Computed values

[rev-vdW-DF2] Mn2P2S3Se3 (No. 146): volume per atom = 21.4 Å^3/atom
[r²SCAN+rVV10] MnO2 (P42nm): electron band mass = 1.24 m_0
[PBEsol] GeSb2Te4 (No. 119), P = 2 GPa: volume strain ε_V = -3.820 %
[CHGNet 0.3.0 (machine-learned potential)] HfZr2TiO8 (Amm2): volume per atom = 11.3 Å^3/atom
[r²SCAN] Sr2HfRuO6 (C2/m): volume per atom = 12.9 Å^3/atom
[PET-OMat-S (machine-learned potential)] TaRhCo2 (P4/mmm): volume per atom = 13.0 Å^3/atom
[LDA] SnSi5Ge6 (No. 6), ε_[100] = -1.6%, uniaxial: calculated electronic band gap = 0.26 eV
[PBEsol] KCa4AsO3 (No. 187): hole eff. mass (directional harmonic avg.) = 2.059 m_0
[PBE] yttrium niobium oxide YNbO4 (No. 115): hole eff. mass (directional harmonic avg.) = 1.387 m_0
[HSE06@PBE] In2GaAlO6 (P-6m2), +4.5% shear strain between [0001] and [11-20]: calculated electronic band gap = 3.10 eV
[PBE] Cu3BiS3 (P212121), -2.4% biaxial strain in the (100) plane: volume per atom = 19.3 Å^3/atom; vs experiment: unstrained Cu3BiS3 (P212121): volume 19.26 Å³/atom (diffraction)
[PBE] Pb2HgSe2Te (Immm): enthalpy of formation = -0.32 eV per atom